Y₂Al₃B₃N₈ (#6), on the lattice of In2Al3B3N8 / r2SCAN / me* 1.36 m_e
marcasite FeS₂, +1% biaxial strain in the (001) plane / GW (G0W0@PBE) / theoretical electronic band gap 0.7 eV
RbCdF₃ (#221), on the lattice of CsCdF3 / PBE+D4 / theoretical lowest direct bandgap 4.243 eV
SnPbZrNbO₆ (#44) / PBEsol / heat of formation -2.3 eV atom⁻¹
ZrO2 (P42/nmc) / SevenNet-0 (machine-learned potential) / cell volume per atom 12 A^3/atom [experimental value: volume 11.13 Å³/atom (diffraction)]
SnBiSbS₄ (#160) / rVV10 / softest optical mode frequency at q = 0 (negative if unstable) 28.35 1/cm
AgCl (#186) / PBEsol (remark: doubtful) / static dielectric constant κ 7 [experimental value: AgCl (Fm-3m): static permittivity 11.15 (298 K)]
La5Os3CoO16 (P-1) / PBE+U / cell volume per atom 13 A^3/atom
Ni₂₀Ga₃B₆ (#225) / PBE / cell volume per atom 10 A^3/atom
anatase TiO2 (I41/amd) / vdW-DF-cx / energy relative to the P21/c phase 11.34 meV per atom
LiLaHfTiO₆ (#216) / LAK / heat of formation -3.4 eV atom⁻¹
wurtzite HgTe (#186) / PBE+D3(BJ) / cell volume per atom 35 A^3/atom [experimental value: HgTe (F-43m): volume 33.85 Å³/atom (diffraction)]
Hf₃NbO₈ (#10) / PET-OMat-S (machine-learned potential) (remark: without LO-TO splitting) / highest phonon wavenumber at q = 0 (without LO–TO splitting) 765 1/cm
ordered BeTe₀.₂₅Se₀.₇₅ (#215) / GLLB-SC / directional harmonic mean hole mass ⟨1/mh*⟩⁻¹ 0.359 m_e
Mg₂CdZnS₄ (#6), on the lattice of Mg2CdZnSe4 / PBE+D3+SOC / theoretical lowest direct bandgap 1.781 eV
MoCr₃O₈ (#10) / PBEsol / a 4.514 Å / unit-cell parameter b 2.879 Å / unit-cell edge length c 9.024 Å / crystallographic density Dx 5.381 g/cm³ / mean NN distance 1.891 Å / lattice angle β of the conventional cell 90.89 deg